PBE+D3(BJ) run on Ti3MoS8 (space group P-6m2), +0.8% [11-20] uniaxial strain (remark: doubtful) finished: electronic density of states near the Fermi level (within about 0.4 eV) = 0.268 states/eV per atom
GFN1-xTB (tight binding) run on InGa2P3 (space group P3m1) finished: V/N = 23 Å³ per atom
PET-OMat-S (machine-learned potential) run on ordered Sr0.5Ca0.5Zr0.5Ti0.5O3 (space group P4/n), -1.2% [110] uniaxial strain finished: V/N = 13 Å³ per atom
GGA-PBE run on HfZrO4 (space group Pc), at 12 GPa finished: V/N = 11 Å³ per atom
rev-vdW-DF2 run on MoSn2Se6 (space group R-3) finished: density = 6.099 g/cc, average distance from each atom to its closest neighbor = 2.599 angstrom, unit-cell parameter a = 6.752 angstrom, cell length c = 16.70 angstrom, ⟨d⟩ from the Se site to its 3 NNs = 2.707 angstrom
GGA-PBEsol run on Pb2FeTaO6 (space group Pmm2), +2% biaxial (010) strain at constant perpendicular cell length (remark: not the ground state) finished: total magnetic moment per atom = 0.5 μ_B/atom
MACE-MPA-0+D3(BJ) (machine-learned potential) run on ordered Ga0.6Al0.4N (space group R3m) finished: V/N = 11 Å³ per atom
LDA run on zinc-blende InAs (space group F-43m) (remark: without LO-TO splitting) finished: highest optical phonon frequency at Γ = 215 cm⁻¹; vs measured: highest zone-centre phonon = 217 cm⁻¹ (at room temperature, by Raman scattering)
GGA-PBE run on KFe2S6 (space group Fd-3m), at 8 GPa (remark: not the ground state) finished: unit-cell parameter a = 10.89 angstrom, density = 3.532 g/cc, average distance from each atom to its closest neighbor = 2.298 angstrom, shortest bond length from Fe to its first coordination sphere = 2.211 angstrom, maximum distance from Fe to its first-shell neighbors = 2.211 angstrom, ΔV/V = -13.58 %
rigid-ion Morse (force field) run on MgZnO2 (space group Pmn21), +1% biaxial strain in the (001) plane finished: V/N = 12 Å³ per atom
PET-OMAD-S (machine-learned potential) run on FeSi-type RuSi finished: modulus of rigidity (Hill average) = 90.73 GPa, polycrystalline Young's modulus (Hill) = 236.9 GPa, elastic modulus C11 = 285.1 GPa, elastic modulus C12 = 162.4 GPa, elastic modulus C44 = 118.0 GPa, ν_VRH = 0.306
r²SCAN run on Ge6Sn2Se7Te (space group Pm) (remark: doubtful: the gap is so narrow that the bands may be crossed or inverted) finished: calculated lowest direct band-gap energy E_dir = 0.156 eV
WC run on cubic CdTe, +0.5% [111] uniaxial strain finished: V/N = 35 Å³ per atom; vs measured: unstrained CdTe (F-43m): volume = 34.01 Å³/atom (diffraction)
GGA-PBE run on antiperovskite Mn3GaC (space group Pm-3m), on the lattice of Mn3AlC finished: total magnetic moment per atom = 0.8 μ_B/atom; vs measured: unstrained Mn3GaC (cubic perovskite, Pm-3m): saturation moment per atom = 0.852 μB (ferromagnetic cubic phase)
PET-MAD-S 1.6 (machine-learned potential) run on ordered Ga0.2Al0.8P0.4Sb0.6 (space group R3m) finished: V/N = 26 Å³ per atom
HSE06@PBE run on BN (space group P-6m2), +0.5% [11-20] uniaxial strain finished: calculated band gap = 5.7 eV; vs measured: unstrained BN (P-6m2): optical gap = 6.04 eV (deep-UV cryogenic micro-photoluminescence of the exciton)
PBE+U run on CsBe3MnF9 (space group P-6c2) finished: total magnetic moment per atom = 0.4 μ_B/atom
GFN1-xTB (tight binding) run on In3GaN4 (space group Pm) finished: V/N = 16 Å³ per atom
GGA-PBEsol run on cubic perovskite SrZrO3 finished: formation enthalpy = -3.3 eV atom⁻¹; vs measured: SrZrO3 (Pnma): formation enthalpy = -1767.3 kJ/mol (298 K)
WC run on SiO2 (space group P6_222), (10-10) plane strained biaxially by +2.4% (remark: doubtful) finished: hole effective mass m_h* harmonically averaged over directions = 2.485 m0
GGA-PBE run on Ta2NbAsO10 (space group Pm), at 20 GPa finished: V/N = 12 Å³ per atom
MACE-MPA-0 (machine-learned potential) run on ordered Zn0.5Hg0.5S0.5Se0.5 (space group R3m), +1% [11-20] uniaxial strain finished: strain energy = 0.403 meV/atom, σ (uniaxial, tension positive) = 0.510 GPa
GGA-PBE run on Mg3P2 (space group Pn-3m), +1.5% biaxial strain in the (111) plane finished: lowest zone-center optical phonon frequency (negative if imaginary) = -61.63 cm⁻¹
GGA-PBE run on Ta2NbW2C5 (space group R-3m), at 10 gigapascals finished: V/N = 11 Å³ per atom